DFT-PBE run on chalcopyrite CuInSe2 finished: bulk modulus = 53 GPa [experiment: bulk modulus = 72 GPa (X-ray diffraction in a diamond anvil cell)]
DFT-r2SCAN run on S1 Si1 Zr1 [P4/nmm] finished: bulk modulus = 133 GPa [experiment: bulk modulus = 141 GPa (tetragonal PbFCl-type, high-pressure synchrotron XRD)]